Computed values

Q: What does DFT-r2SCAN give for ZrTaNi₂ (Amm2, No. 38)?
A: The ωp is 3.16 eV, the root-mean-square Fermi velocity is 2.75 ×10⁵ m/s, the figure of merit ρ0λ is 14.9 ×10⁻¹⁶ Ω m², the plasma frequency along the direction where it is lowest is 2.68 eV, the maximum Drude plasma frequency is 3.68 eV and the ρ0λ along the best axis is 11.9 ×10⁻¹⁶ Ω m².

Q: What does DFT-r2SCAN give for Y2RhPt3Si4 (P-4m2)?
A: The real part of the dielectric function at 633 nm is -0.52 and the imaginary permittivity ε″ at 633 nm is 13.

Q: What does r2SCAN+U give for ZnCoMnF₆ (P-31c, No. 163)?
A: The magnitude of e²qQ/h at the Co site is 98.5 MHz, the maximum cobalt nuclear quadrupole resonance (NQR) frequency is 21.1 MHz, the main component Vzz of the EFG tensor at Mn is 0.36 ×10²¹ V/m², the Mn quadrupolar asymmetry parameter ηQ is 0.00, the magnitude of e²qQ/h at the Mn site is 2.91 MHz and the maximum manganese nuclear quadrupole resonance (NQR) frequency is 0.873 MHz.

Q: What does DFT-r2SCAN give for Y₂Ga₈Al (P4/mmm, No. 123)?
A: The CIE L* is 89, the a* is -1, the CIELAB b* (+ yellow, − blue) is 2 and the C*ab is 2.

Task: estimate the DFT-r2SCAN result for Er₂Fe₃Si₅ (P4/mnc, No. 128).
Answer: average volume per atom 14.3 Å³ per atom

Task: estimate the DFT-r2SCAN result for Mg₂FePt₉ (P4/mmm, No. 123).
Answer: density of states at the Fermi level with spin-orbit coupling 0.81 per eV per atom and cohesive energy with SOC 5.02 eV per atom

Q: What does DFT-r2SCAN give for FeNi (I4₁/amd, No. 141)?
A: The magnetic moment at the Fe site is 3.02 μB and the magnetic moment at the Ni site is 0.84 μB.
As measured, Fe0.5Ni0.5 (alloy, Fm-3m) has an ordered moment of 0.78 μB (single crystal, for Ni, 300 K, disordered, neutron scattering). As measured, FeNi (alloy, Fm-3m) has an ordered moment of 2.6 μB (for Fe, neutron diffuse scattering).

Task: estimate the DFT-r2SCAN result for La₃MgPd₂ (P4/mmm, No. 123).
Answer: imaginary part of the interband dielectric function at 0.5 eV 72, imaginary part of the interband dielectric function at 0.75 eV 42, imaginary part of the interband dielectric function at 1 eV 24, imaginary part of the interband dielectric function at 1.25 eV 18, imaginary part of the interband dielectric function at 1.5 eV 16 and imaginary part of the interband dielectric function at 2 eV 15

Task: estimate the DFT-r2SCAN result for Ba₃Rh₄Cu₂ (C2/m, No. 12).
Answer: enthalpy of formation -0.16 eV per atom

Task: estimate the r2SCAN+rVV10 result for Tm(OH)₂Cl (P2₁/m, No. 11).
Answer: electron effective mass along [010] 0.80 m0, effective electron mass at 8° to the [101] direction 0.85 m0 and effective electron mass at 12° to the [10−1] direction 1.9 m0

Q: What does DFT-r2SCAN give for BaSr₂LaIn₄ (R-3m, No. 166)?
A: The number of electrons in occupied 5s states per In atom is 1.5, the occupied In 5s band center relative to the Fermi level is -5.21 eV, the number of electrons in occupied 5p states per In atom is 2.5 and the occupied In 5p band center relative to the Fermi level is -1.27 eV.

Q: What does DFT-r2SCAN give for Ba₃MgTe₂O₉ (P-3m1, No. 164)?
A: The imaginary part of the interband dielectric function at 0.5 eV is 9.9, the imaginary part of the interband dielectric function at 0.75 eV is 7.9, the imaginary part of the interband dielectric function at 1 eV is 8.8, the imaginary part of the interband dielectric function at 1.25 eV is 9.6, the imaginary part of the interband dielectric function at 1.5 eV is 3.1 and the imaginary part of the interband dielectric function at 2 eV is 1.0.

Q: What does DFT-r2SCAN give for SrYAu (P4/nmm, No. 129)?
A: The magnetization is 0.050 T and the spin polarization at the Fermi level is -19 %.

Task: estimate the r2SCAN+rVV10 result for AgGa₅Te₈ (C2, No. 5).
Answer: elastic shear modulus 19.8 GPa, E 50.0 GPa, Poisson's ratio (μ) 0.27, theoretical density 5.71 g/cm3, modulus of hydrostatic compression 35.5 GPa and AU 0.72

Task: estimate the DFT-r2SCAN result for Zn₂(SO₃)(SO₄) (P-1, No. 2).
Answer: mean atoms-in-molecules (AIM) charge on Zn 1.44 e, mean atoms-in-molecules (AIM) charge on S 3.33 e and mean atoms-in-molecules (AIM) charge on O -1.36 e

Task: estimate the DFT-r2SCAN result for Pt₂ZrO₆ (P-31m, No. 162).
Answer: number of electrons in occupied 5d states per Pt atom 7.6, DOS-weighted average of E − E_VBM over occupied Pt 5d states -3.76 eV, number of electrons in occupied 4d states per Zr atom 1.7, DOS-weighted average of E − E_VBM over occupied Zr 4d states -4.05 eV, number of electrons in occupied 2p states per O atom 4.9 and DOS-weighted average of E − E_VBM over occupied O 2p states -3.77 eV